Computed values

Within vdW-DF3-opt2, BaMgO₂ (P4/nmm) (remark: without LO-TO splitting) is found to have a highest optical phonon frequency at Γ of 539 cm⁻¹.
Within r2SCAN, HgMoO₄ (C2/c) (under uniaxial strain of +1.6% in the [100] direction) (remark: without LO-TO splitting) is found to have a highest optical phonon frequency at Γ of 926 cm⁻¹.
Mo2WSe6 (Cm) (at 0.5 GPa) was studied in rVV10 (remark: without LO-TO splitting), where its highest optical phonon frequency at Γ equals 322 cm⁻¹.
Bi₂ScO₄F (C2/m) (constrained to the Bi₂TlO₄F lattice) was studied in PBEsol (remark: without LO-TO splitting), where its highest optical phonon frequency at Γ equals 487 cm⁻¹.
Within PBEsol, KScO₂ (P4/nmm) (remark: without LO-TO splitting) is found to have a highest optical phonon frequency at Γ of 769 cm⁻¹.
Within r2SCAN, Lu₃InC₂F₄ (Cm) (remark: without LO-TO splitting) is found to have a highest optical phonon frequency at Γ of 602 cm⁻¹.
post-perovskite MgGeO₃ (Cmcm) (under uniaxial strain of +2.25% in the [010] direction) was studied in r2SCAN+D3(BJ)-ATM (remark: without LO-TO splitting), where its highest optical phonon frequency at Γ equals 759 cm⁻¹. In the lab, unstrained MgGeO3 (R-3) shows a highest zone-centre phonon of 722 cm⁻¹ (powder, Raman and infrared spectroscopy).
HfZrS₃Se (Pm) (under uniaxial strain of -1% in the [001] direction) was studied in r2SCAN+D3(BJ) (remark: without LO-TO splitting), where its highest optical phonon frequency at Γ equals 322 cm⁻¹.
Sr2IrRuFe2Pb4 (C222) was studied in PBEsol (remark: without LO-TO splitting), where its highest optical phonon frequency at Γ equals 194 cm⁻¹.
KNaSr2Br6 (R3) was studied in PBEsol (remark: without LO-TO splitting), where its highest optical phonon frequency at Γ equals 147 cm⁻¹.
Within PET-OMat-S (machine-learned potential), chalcostibite CuSbS₂ (Pnma) (under uniaxial strain of +2.4% in the [100] direction) (remark: without LO-TO splitting) is found to have a highest optical phonon frequency at Γ of 324 cm⁻¹. As measured, CuSbS2 (orthorhombic chalcostibite, Pnma) has a highest zone-centre phonon of 332 cm⁻¹ (film, Raman spectroscopy).
Within PBEsol, Ba₂LaRuO₆ (R-3) (-1.5% (0001) biaxial strain) (remark: not the ground state; without LO-TO splitting) is found to have a highest optical phonon frequency at Γ of 746 cm⁻¹.